Simulation summary

Crystal & Space group & System & Theory & Remark & Result & measured \\
\hline
ordered In$_{0.5}$Ga$_{0.5}$N & R3m & $\mathrm{O_{N}}$ defect (next to 1 Ga and 3 In), site fraction 1/14 & r2SCAN meta-GGA & - & lattice constant a 3.363 Å; lattice parameter c 16.67 Å; mean dopant–neighbour distance over the 4 closest atoms 2.126 Å; volume change per atom 0.701 % & - \\
HfZrAsP & P-6m2 & - & r2SCAN meta-GGA & - & lattice constant a 3.736 Å; lattice parameter c 12.63 Å & - \\
Sr$_{3}$Zn$_{3}$Ga & P-1 & $\mathrm{Al_{Zn}}$ defect (next to 2 Zn), site fraction 1/12 & r2SCAN meta-GGA & - & lattice constant a 4.671 Å; cell length b 6.107 Å; lattice parameter c 15.05 Å; mean dopant–neighbour distance over the 2 closest atoms 2.633 Å; volume change per atom 0.550 % & - \\
InSb$_{2}$Te$_{4}$ & - & isolated sheet & r2SCAN meta-GGA & - & lattice constant a 4.307 Å; separation of the outermost nuclei along the surface normal 11.04 Å & - \\
Y$_{2}$BiTe & R-3m & - & r2SCAN meta-GGA & - & lattice constant a 4.426 Å; lattice parameter c 21.57 Å; density 7.003 g/cm3; mean nearest-neighbour distance 3.117 Å; smallest interatomic separation 3.110 Å & - \\
LaIr$_{2}$CoAl$_{4}$ & R-3m & $\mathrm{Ru_{Ir}}$ defect, site fraction 1/8 & r2SCAN meta-GGA & - & lattice constant a 4.170 Å; lattice parameter c 26.96 Å; mean dopant–neighbour distance over the 7 closest atoms 2.520 Å; volume change per atom -0.001 % & - \\
TmC3O6H3 & R3m & S substituting for O (3-fold site), 16.7% S & DFT (PBEsol) & - & lattice constant a 11.25 Å; lattice parameter c 4.048 Å; mean separation between the doped site and its nearest neighbour (NN) 1.674 Å; volume change per atom 12.79 % & - \\
AlSeAt & C2/m & - & rVV10 & - & lattice constant a 15.07 Å; cell length b 4.010 Å; lattice parameter c 7.159 Å & - \\
ordered Cd$_{0.5}$Zn$_{0.5}$Te & P1 & $\mathrm{Mn_{Zn}}$ defect (site 3 of 4), site fraction 1/8 & r2SCAN meta-GGA & - & lattice constant a 4.468 Å; cell length b 8.645 Å; lattice parameter c 13.94 Å; mean dopant–neighbour distance over the 4 closest atoms 2.735 Å; volume change per atom 0.687 % & - \\
HfSe & P6$_{3}$/mmc & - & r2SCAN meta-GGA & - & lattice constant a 3.451 Å; lattice parameter c 7.445 Å & - \\
MgAg2GeS4 & Pmn21 & - & r2SCAN meta-GGA & - & lattice constant a 7.686 Å; cell length b 7.073 Å; lattice parameter c 6.581 Å & - \\
Cr$_{5}$MnRh$_{6}$ & Cmmm & - & DFT (PBEsol) & not the ground state; doubtful & lattice constant a 3.724 Å; cell length b 11.27 Å; lattice parameter c 7.225 Å & - \\
Cs$_{2}$PtBi$_{2}$ & Cmcm & - & HSE06 hybrid DFT & - & lattice constant a 7.848 Å; cell length b 15.09 Å; lattice parameter c 7.189 Å; density 6.857 g/cm3; mean nearest-neighbour distance 3.120 Å; average distance between Cs and its 2 nearest neighbours 3.678 Å & - \\
BaYB12 & P4/mmm & O substituting for B (site 1 of 3), 1 in 24 & r2SCAN meta-GGA & - & lattice constant a 4.126 Å; lattice parameter c 8.821 Å; mean dopant–neighbour distance over the 5 closest atoms 2.464 Å; volume change per atom 3.360 % & - \\
Sr$_{2}$AlO$_{3}$H & I4mm & - & r2SCAN meta-GGA & - & lattice constant a 3.755 Å; lattice parameter c 12.84 Å & - \\
Mn$_{2}$Cl$_{2}$BrI & Cm & $\mathrm{Ag_{Mn}}$ defect (next to 3 Br and 3 Cl), site fraction 1/8 & r2SCAN+rVV10 & - & lattice constant a 6.758 Å; cell length b 3.786 Å; lattice parameter c 12.42 Å; mean dopant–neighbour distance over the 6 closest atoms 2.741 Å; volume change per atom -0.465 % & - \\
Hf$_{2}$Ir$_{2}$CoNiAl$_{2}$ & P-4m2 & - & r2SCAN meta-GGA & - & lattice constant a 4.380 Å; lattice parameter c 6.194 Å & - \\
Ag$_{2}$CuSiS$_{4}$ & I-4 & $\mathrm{In_{Si}}$ defect, site fraction 1/4 & r2SCAN meta-GGA & - & lattice constant a 5.595 Å; lattice parameter c 10.53 Å; mean dopant–neighbour distance over the 4 closest atoms 2.451 Å; volume change per atom 2.393 % & - \\
Pd$_{8}$In$_{2}$Bi & Cmmm & $\mathrm{Cd_{In}}$ defect, site fraction 1/6 & r2SCAN meta-GGA & - & lattice constant a 5.696 Å; cell length b 5.692 Å; lattice parameter c 11.67 Å; mean dopant–neighbour distance over the 12 closest atoms 2.837 Å; volume change per atom -0.069 % & - \\
digallium pentatelluride (Ga$_{2}$Te$_{5}$) & I4/m & $\mathrm{Mo_{Te}}$ defect (4-fold site), site fraction 1/20 & r2SCAN meta-GGA & - & lattice constant a 8.129 Å; lattice parameter c 6.913 Å; mean dopant–neighbour distance over the 4 closest atoms 2.867 Å; volume change per atom -0.617 % & - \\
4H hexagonal metallic silver & - & $\mathrm{Bi_{Ag}}$ defect (site 1 of 2), site fraction 1/48 & r2SCAN meta-GGA & - & lattice constant a 2.915 Å; lattice parameter c 9.544 Å; mean dopant–neighbour distance over the 12 closest atoms 3.000 Å; volume change per atom 1.501 % & - \\
MgSnGe2O6 & R3 & Ga substituting for Ge (site 2 of 2), 1 in 8 & r2SCAN meta-GGA & - & lattice constant a 5.045 Å; lattice parameter c 17.63 Å; mean dopant–neighbour distance over the 6 closest atoms 1.996 Å; volume change per atom -9.190 % & - \\
Cd$_{2}$Hg$_{3}$ZnS$_{6}$ & P3m1 & $\mathrm{Cl_{S}}$ defect (site 5 of 6), site fraction 1/24 & r2SCAN meta-GGA & - & lattice constant a 4.129 Å; lattice parameter c 20.43 Å; mean dopant–neighbour distance over the 4 closest atoms 2.850 Å; volume change per atom 1.670 % & - \\
Ru2NiB2 & P4/mbm & - & r2SCAN meta-GGA & - & lattice constant a 5.361 Å; lattice parameter c 3.351 Å & - \\
Ba$_{3}$CrN$_{3}$ & P6$_{3}$/m & $\mathrm{B_{N}}$ defect, site fraction 1/12 & r2SCAN meta-GGA & - & lattice constant a 8.326 Å; lattice parameter c 5.510 Å; mean separation between the doped site and its nearest neighbour (NN) 1.918 Å; volume change per atom 1.614 % & - \\
PtAu$_{15}$ & P-6m2 & - & r2SCAN meta-GGA & - & lattice constant a 5.725 Å; lattice parameter c 9.824 Å & - \\
SrPuO$_{4}$ & R-3m & $\mathrm{P_{O}}$ defect (4-fold site), site fraction 1/16 & DFT (PBEsol) & - & lattice constant a 3.908 Å; lattice parameter c 19.03 Å; mean separation between the doped site and its nearest neighbour (NN) 2.317 Å; volume change per atom 5.552 % & - \\
Y$_{3}$Zr$_{2}$N$_{4}$ & P-3m1 & - & r2SCAN meta-GGA & - & lattice constant a 3.358 Å; lattice parameter c 14.04 Å & - \\
Li2CaPbCl6 & R3 & - & HSE06 hybrid DFT & - & lattice constant a 6.825 Å; lattice parameter c 18.33 Å & - \\
Au$_{7}$Cu$_{2}$ & P-62m & - & r2SCAN meta-GGA & - & lattice constant a 7.811 Å; lattice parameter c 2.799 Å & - \\
copper(I) tetrathiophosphate (Cu$_{3}$PS$_{4}$) & Pmn2$_{1}$ & - & r2SCAN meta-GGA & - & lattice constant a 7.224 Å; cell length b 6.289 Å; lattice parameter c 6.038 Å & a = 7.289, b = 6.334, c = 6.083 Å (single crystal, 296 K, single-crystal XRD, on the paper's own axes) \\
Sn$_{2}$Ge$_{9}$Si & P3m1 & $\mathrm{Sb_{Ge}}$ defect (site 7 of 9), site fraction 1/36 & r2SCAN meta-GGA & - & lattice constant a 4.140 Å; lattice parameter c 20.21 Å; mean dopant–neighbour distance over the 4 closest atoms 2.669 Å; volume change per atom 1.652 % & - \\